First-principles data

crystal & space group & case & experiment & theory & remark & result \\
\hline
ordered Hf$_{0.5}$Ti$_{0.5}$Ru & P4/mmm & (114) slab & - & r2SCAN & - & E$_{vac}$ − E$_{F}$ 3.57 eV \\
Cs$_{2}$TeO$_{2}$F$_{4}$ & I4/mmm & - & - & r2SCAN & - & average volume per atom 21.7 Å³ per atom \\
Ge$_{2}$SiS$_{6}$ & Ibam & (100) slab & - & r2SCAN & - & γ$_{surf}$ 0.32 J/m² \\
GaLa$_{2}$N$_{3}$ & C2/c & - & GaLa2N3 (phase not stated): density 6.97 g/cm³ (167 K, calculated from X-ray cell) & HSE06 & - & calculated direct band gap 2.79 eV; density 6.97 g/cm^3; formation energy with respect to competing phases -14 meV/atom \\
WSr$_{3}$N$_{4}$ & C2/c & - & - & r²SCAN+rVV10 & - & average volume per atom 18.7 Å³ per atom \\
ordered Sr$_{0.5}$Ca$_{0.5}$F$_{2}$ & P4/mmm & - & - & HSE06's gap, shifted by Allen-Heine-Cardona theory (PBEsol) and a learned potential's expansion (of a structure that only it relaxed) & - & calculated energy gap (T = 300 K) 8.08 eV \\
GaBe$_{2}$CuTe$_{4}$ & I$\bar{4}$2m & - & - & the study of doping limits (r²SCAN, against HSE06's band edges) & - & depth of the n-type pinning level below the bottom of the conduction band 0.75 eV; Fermi-level limit for hole doping, measured upward from the top of the valence band 0.01 eV; larger of the n-type and p-type doping limits 0.75 eV \\
rutile HfO$_{2}$ & P4$_{2}$/mnm & - & HfO2 (P21/c): volume 11.53 Å³/atom (diffraction) & HSE06 & - & average volume per atom 12.6 Å³ per atom \\
Nb2W3 & I4/mmm & - & - & r2SCAN & - & average volume per atom 16.7 Å³ per atom \\
Sn$_{3}$Co$_{2}$Te$_{3}$ & R$\bar{3}$ & - & CoSn1.5Te1.5 (alloy, trigonal, R-3): density 7.5 g/cm³ (calculated from X-ray cell) & r2SCAN & - & density 7.46 g/cm^3; formation energy with respect to competing phases -14 meV/atom; cohesive energy per atom 3.47 eV atom⁻¹ \\
La$_{8}$Ge$_{5}$Bi & I$\bar{4}$ & interstitial carbon atom & - & r2SCAN & - & binding energy of a single interstitial C atom -0.75 eV; ΔV on adding one C atom 18.9 Å3; total magnetic moment of the cell with one extra C atom relative to the pristine cell 0.92 μ_B \\
Zr$_{4}$CN$_{3}$ & R$\bar{3}$m & dilute Sb impurity & - & r2SCAN & - & solution energy of Sb 4.17 eV; solution enthalpy ΔH$_{sol}$ of Sb at the solid solubility limit 4.17 eV; Sb impurity relaxation volume Ω$_{rel}$ 5.2 Å3 \\
Li$_{2}$KSbS$_{4}$ & I$\bar{4}$2m & - & - & HSE06's gap, shifted by Allen-Heine-Cardona theory (r²SCAN) and a learned potential's expansion (of a structure that only it relaxed) & - & renormalized bandgap at 300 K with phonons from r²SCAN 2.83 eV \\
ilmenite-type NbLiO$_{3}$ & R$\bar{3}$ & interstitial boron atom & - & r2SCAN & with the framework broken & binding energy of a single interstitial B atom -0.88 eV \\
BeB$_{2}$C$_{2}$ & Pmmn & - & - & HSEsol & - & calculated band gap 1.00 eV \\
V$_{15}$HfCa$_{16}$O$_{48}$ & P$\bar{1}$ & - & - & r²SCAN+U & - & average volume per atom 10.9 Å³ per atom \\
N2O & Pnma & - & - & HSE06 & - & calculated direct band gap 7.64 eV \\
Al$_{4}$CoFe$_{3}$ & P4/mmm & double counting: fixed, kelvin: 600 & - & r²SCAN+DMFT at 600 K with a fixed double counting & - & DMFT magnetic-ion character of the band-edge states (lesser of the two edge values, 0 if there is no gap or a broad band defines it) 0.00 % \\
TaMnO$_{4}$ & I4$_{1}$md & - & - & HSE06 & - & average volume per atom 11.2 Å³ per atom \\
CrCd16Sn15As24P8 & P1 & - & - & r²SCAN+rVV10 & - & density 5.46 g/cm^3; formation energy with respect to competing phases 28 meV/atom; cohesive energy per atom 2.96 eV atom⁻¹; DOS at E$_{F}$ 0.00 per eV per atom \\
SrCu4Au8 & I4/mmm & (110) surface & - & r2SCAN & - & γ$_{surf}$ 1.06 J/m² \\
Tl$_{3}$HCl$_{4}$ & Pmn2$_{1}$ & - & - & r2SCAN & - & net magnetic moment μ 0.00 μB/atom \\
Cu$_{3}$AsTe$_{4}$ & Pmn2$_{1}$ & neutral copper-site vacancy & - & r2SCAN & - & vacancy-induced Δμ$_{tot}$ 0.00 μ_B \\
tetradymite (Bi2Te2S) & R-3m & - & density 7.3 g/cm³ (tetradymite) & r²SCAN+rVV10 & - & density 7.34 g/cm^3; formation energy with respect to competing phases -11 meV/atom; cohesive energy per atom 2.98 eV atom⁻¹ \\